DFT results

At the PBEsol level, tetragonal ordered Mg$_{0.5}$Hg$_{0.5}$Te (space group I-42d) (P = 3 GPa) (remark: without LO-TO splitting) shows a highest phonon wavenumber at q = 0 (without LO–TO splitting) of 282 cm⁻¹. At the PBEsol level, orthorhombic Cu5 Ge1 (space group Cmmm) shows a min. optical phonon freq. at Γ (imag. as negative) of 131.4 cm⁻¹. According to MACE-MPA-0 (machine-learned potential), orthorhombic Al2 Rh1 Ru2 Ti1 (space group Cmmm) (uniaxially strained by +2.4% along [010]) has a min. optical phonon freq. at Γ (imag. as negative) of 130.4 cm⁻¹. According to PET-OMAD-S (machine-learned potential), La2AsS (space group P4/mmm) has a second-order elastic constant C$_{44}$ of 8.95 GPa, an isotropic Poisson ratio (VRH) of 0.355, a longitudinal sound velocity v$_l$ (polycrystalline) of 4.176 km s⁻¹, a transverse elastic wave velocity in the polycrystal of 1.982 km s⁻¹ and a Debye temperature from elastic wave velocities of 221.7 K. At the GFN1-xTB (tight binding) level, 2H-SiC (space group P63mc) (+0.75% biaxial strain in the (11-20) plane) shows a strain energy E$_s$ of 1.803 meV per atom and a mean in-plane stress (negative in compression) of 3.388 GPa. According to PBEsol+D3, orthorhombic Ga1 H4 In1 Na2 (space group Amm2) (+2.4% uniaxial deformation along [001], cell otherwise fixed) has a strain energy E$_s$ of 1.073 meV per atom and a stress along the uniaxial loading direction (positive for tension) of 0.906 GPa. At the r2SCAN level, Ag2LuGaSe2Te2 (space group C2) shows a min. optical phonon freq. at Γ (imag. as negative) of 19.67 cm⁻¹. Experiment gives unstrained MoNi4 (I4/m) a volume of 11.66 Å³/atom (diffraction). At the HISS level, D1a MoNi$_4$ ((001) biaxial strain, ε = +3%) shows a mean atomic volume of 11.3 Å³/atom. According to HSE06, rhombohedral ordered GeS$_{0.2}$Te$_{0.8}$ (space group R3m) (remark: doubtful: two programs disagree under PBEsol) has a mean atomic volume of 36.7 Å³/atom. According to PBEsol, GeSi5 (space group I-4m2) (-0.8% uniaxial strain along [001]) has a strain energy E$_s$ of 0.473 meV per atom and a stress along the uniaxial loading direction (positive for tension) of -0.922 GPa. According to PET-OMat-S (machine-learned potential), tetragonal In2 Sc1 Zn1 (space group P4/mmm) has a formation enthalpy of -0.32 eV/atom. At the MACE-MPA-0 (machine-learned potential) level, monoclinic Li2 Nb3 O16 Ta3 (space group C2) shows a mean atomic volume of 12.0 Å³/atom. According to r2SCAN+SOC, rhombohedral As1 La2 Te1 (space group R-3m) ((11-20) biaxial strain, ε = -1%) has a mean atomic volume of 31.5 Å³/atom. At the AM05 level, cubic Cu1 Ru1 Sc1 Zr1 (space group F-43m) (at the lattice parameters of ScZrRuIr) (remark: doubtful) shows a mean Fermi velocity ⟨v$_F$⟩ of 4.100 10⁵ m/s. According to HSE06, Pb2AlNbO6 (space group Pmm2) has a lattice parameter a of 3.915 Å, a lattice parameter b of 7.804 Å, a unit-cell parameter c of 4.010 Å, a ρ$_{calc}$ of 8.543 g/cm³ and a nearest-neighbor distance averaged over all atoms of 2.018 Å. According to HSE06, tetragonal Al1 Sn2 Y1 (space group I4/mmm) (at the lattice parameters of MgYSn$_2$) has a calculated band gap of 0.00 eV.